Computed values

## ScCu2 [I4/mmm]
DFT-r2SCAN results
average DOS within approximately ±0.4 eV of the Fermi level: 0.366 states/eV per atom

## ordered LuSe0.5S0.5 [P4/mmm, no. 123]
PBEsol+D3(BJ) results
average DOS within approximately ±0.4 eV of the Fermi level: 0.428 states/eV per atom

## Si4C3Ge [P-43m, no. 215]
DFT (LDA) results
remark: doubtful
average DOS within approximately ±0.4 eV of the Fermi level: 0.106 states/eV per atom

## Ni4AuCuSn2 [R-3m], Fe substituting for Ni (next to 1 Au, 3 Cu, 6 Ni and 4 Sn), 25% Fe
DFT (LDA) results
average DOS within approximately ±0.4 eV of the Fermi level: 0.763 states/eV per atom
electron spin polarization in an energy window around EF: -36.17 %
net spin magnetisation per cell: 2.122 μ_B
maximum site-projected spin moment: 1.989 μ_B

## B2 NiAl [Pm-3m, no. 221]
DFT (LDA) results
average DOS within approximately ±0.4 eV of the Fermi level: 0.418 states/eV per atom

## CuAl7 [C2/m], Cd substituting for Al (site 1 of 4), 1 in 21
PBE+D4 results
average DOS within approximately ±0.4 eV of the Fermi level: 0.374 states/eV per atom

## ordered InAs0.4Sb0.6 [R3m, no. 160]
PBE+D3(BJ) results
remark: doubtful
average DOS within approximately ±0.4 eV of the Fermi level: 0.064 states/eV per atom

## rhombohedral Cr2Se3
DFT-r2SCAN results
average DOS within approximately ±0.4 eV of the Fermi level: 0.151 states/eV per atom
electron spin polarization in an energy window around EF: 90.54 %
maximum site-projected spin moment: 3.240 μ_B
experiment: ordered moment 2.6 μB (for Cr, 6.5 K, quoted from the magnetic structure study of Adachi et al.)

## A15 Mo3Ge [Pm-3n, no. 223], substitutional Ga impurity at the Ge site, doped with 25% gallium
SCAN results
average DOS within approximately ±0.4 eV of the Fermi level: 0.479 states/eV per atom

## WIr3O8 [Immm, no. 71]
BLYP results
average DOS within approximately ±0.4 eV of the Fermi level: 0.465 states/eV per atom

## ReRuB4 [P-6m2], Cu substituting for Ru, 1 in 4
DFT-r2SCAN results
average DOS within approximately ±0.4 eV of the Fermi level: 0.195 states/eV per atom

## TaSiC2 [P3m1], As substituting for C (next to 1 Si and 3 Ta), 6.25% As
DFT-PBEsol results
average DOS within approximately ±0.4 eV of the Fermi level: 0.279 states/eV per atom

## LaRuSi [P4/nmm, no. 129], neutral La vacancy, 24 atoms/cell
DFT-PBE results
average DOS within approximately ±0.4 eV of the Fermi level: 0.666 states/eV per atom

## Si5C3Ge2 [R3m, no. 160], neutral C-on-Si antisite (site 5 of 5), 30 atoms/cell
GFN1-xTB (tight binding) results
average DOS within approximately ±0.4 eV of the Fermi level: 0.201 states/eV per atom

## HfSn3Se8 [R-3m, no. 166], substitutional N impurity at the Se site (next to 3 Sn), site fraction 1/16
DFT-PBEsol results
remark: doubtful
average DOS within approximately ±0.4 eV of the Fermi level: 0.281 states/eV per atom

## Mo2AlN3 [R32]
MS2 results
average DOS within approximately ±0.4 eV of the Fermi level: 0.217 states/eV per atom

## La2PtAu [Amm2, no. 38], substitutional Sr impurity at the La site (next to 3 Au and 4 Pt), doped with 25% strontium
r2SCAN+rVV10 results
average DOS within approximately ±0.4 eV of the Fermi level: 0.696 states/eV per atom

## ordered Hf0.25Ti0.75Si2 [Amm2, no. 38]
DFT (LDA) results
average DOS within approximately ±0.4 eV of the Fermi level: 0.295 states/eV per atom

## Au2Tl3Ga [Fmm2, no. 42]
DFT-PBE results
average DOS within approximately ±0.4 eV of the Fermi level: 0.417 states/eV per atom

## Mg17La2 [P6_3/mmc, no. 194]
DFT-PBE results
average DOS within approximately ±0.4 eV of the Fermi level: 0.467 states/eV per atom

## TaC [P6_3mc, no. 186], neutral Ta vacancy (site 2 of 2), 32 atoms/cell
PW91 results
average DOS within approximately ±0.4 eV of the Fermi level: 0.383 states/eV per atom

## theta-CuGa2 [P4/mmm]
DFT-PBE results
average DOS within approximately ±0.4 eV of the Fermi level: 0.238 states/eV per atom

## Co9S8 [Fm-3m], Mn substituting for Co (6-fold site), 1 in 18
DFT-PBEsol results
average DOS within approximately ±0.4 eV of the Fermi level: 0.532 states/eV per atom

## ordered Ta0.5Nb0.5Ru3 [C2/m, no. 12], neutral Ta vacancy, 32 atoms/cell
DFT (LDA) results
average DOS within approximately ±0.4 eV of the Fermi level: 1.099 states/eV per atom